Simulation summary

B-Nb<sub>2</sub>O<sub>5</sub>
functional: CHGNet 0.3.0 (machine-learned potential)
cell volume per atom: 12.9 Å³/atom
expt.: volume 11.91 Å³/atom (diffraction)

CsKAu2 [P4/mmm]
functional: GGA-PBE
formation energy per atom: -0.30 eV/atom

Ga<sub>5</sub>Sb<sub>3</sub>Bi<sub>2</sub> [R3m, no. 160]
functional: PET-OMat-S (machine-learned potential)
bulk elastic modulus: 38 GPa

Si<sub>4</sub>GeSn<sub>3</sub> [Cm, no. 8], +2% uniaxial strain along [100]
functional: r2SCAN meta-GGA
distance from Si to its farthest first-shell neighbor: 2.605 Å
average lateral strain: -0.443 %

InTe [P6<sub>3</sub>/mmc, no. 194], -1.2% biaxial strain in the (0001) plane
functional: PET-OMAD-S+D3(BJ) (machine-learned potential)
cell volume per atom: 32.4 Å³/atom
expt.: unstrained InTe (Fm-3m): volume 29.22 Å³/atom (diffraction)

TaNbO<sub>5</sub> [Pmm2, no. 25], +3.6% shear strain between [010] and [100]
functional: PBE0@PBE
calculated energy gap: 4.57 eV

BeGa2O4 [P21/m], +2.4% biaxial strain in the (001) plane
functional: HSE06@PBE
calculated minimum direct band gap: 4.305 eV

PtBi<sub>2</sub> [P31m, no. 157], -2% biaxial strain in the (0001) plane
functional: PET-MAD-S 1.6 (machine-learned potential)
E<sub>strained</sub> − E<sub>unstrained</sub>: 5.120 meV per atom
average in-plane stress (tensile positive): -1.587 GPa

Li<sub>2</sub>SO [P6<sub>3</sub>mc, no. 186]
functional: DFT-LDA
cell volume per atom: 11.4 Å³/atom

BiSbTe<sub>3</sub> [Pmc2<sub>1</sub>, no. 26], +1.6% biaxial strain in the (001) plane
functional: PET-OMAD-S+D3(BJ) (machine-learned potential)
cell volume per atom: 30.6 Å³/atom

AuCu<sub>3</sub>Sn<sub>4</sub> [Pmma, no. 51]
functional: r2SCAN meta-GGA
cell volume per atom: 19.8 Å³/atom

Ce<sub>2</sub>ZrO<sub>6</sub> [Immm, no. 71], +0.5% biaxial strain in the (100) plane
functional: GGA-PBE
cell volume per atom: 12.8 Å³/atom

TiHfO<sub>4</sub> [F-43m, no. 216], +0.5% biaxial strain in the (001) plane
functional: PBEsol+D3(BJ)+SOC
E<sub>strained</sub> − E<sub>unstrained</sub>: 0.240 meV per atom
average in-plane stress (tensile positive): 0.279 GPa

SnGe<sub>4</sub>Si [C2, no. 5]
functional: DFT-LDA
remark: doubtful: it includes the strain energy of another functional's geometry
formation energy per atom: 0.13 eV/atom

GaAlN<sub>2</sub> [P3m1, no. 156], +4.5% biaxial strain in the (0001) plane
functional: GLLB-SC
reciprocal of the direction-averaged inverse hole effective mass: 0.626 mₑ

MgCd<sub>2</sub>Zn<sub>3</sub>O<sub>6</sub> [P3m1, no. 156]
functional: HSE06@PBE
calculated energy gap: 1.44 eV

Al2Cu [I4/mcm], at 9 GPa
functional: rev-vdW-DF2
electronic density of states near the Fermi level (within about 0.2 eV): 0.318 states/eV per atom

SnGe<sub>4</sub>STe<sub>4</sub> [R3m, no. 160], +2.4% biaxial strain in the (0001) plane, other dimensions held
functional: DFT-LDA
calculated energy gap: 0.67 eV

Ru<sub>6</sub>Rh<sub>7</sub>Co [P3m1, no. 156]
functional: optB88-vdW
magnetization M: 0.10 Bohr magnetons per atom

HfZrN2 [P4/mmm]
functional: PET-MAD-S 1.6 (machine-learned potential)
cell volume per atom: 11.9 Å³/atom

WTe<sub>2</sub>, two-dimensional (2D) nanosheet
functional: PBE0@PBE
calculated energy gap: 2.29 eV

InAl<sub>2</sub>N<sub>3</sub> [P3m1, no. 156], +3% uniaxial strain along [11-20]
functional: GGA-PBE
E<sub>strained</sub> − E<sub>unstrained</sub>: 7.344 meV per atom
σ (uniaxial, tension positive): 6.228 GPa

Ca<sub>2</sub>AsCl [P3m1, no. 156]
functional: PET-MAD-S 1.6 (machine-learned potential)
formation energy per atom: -1.90 eV/atom

ZrTe2 [P-3m1], +1.5% biaxial strain in the (0001) plane
functional: PBE+D3(BJ)
relative change in the (0001) interplanar spacing: -0.652 %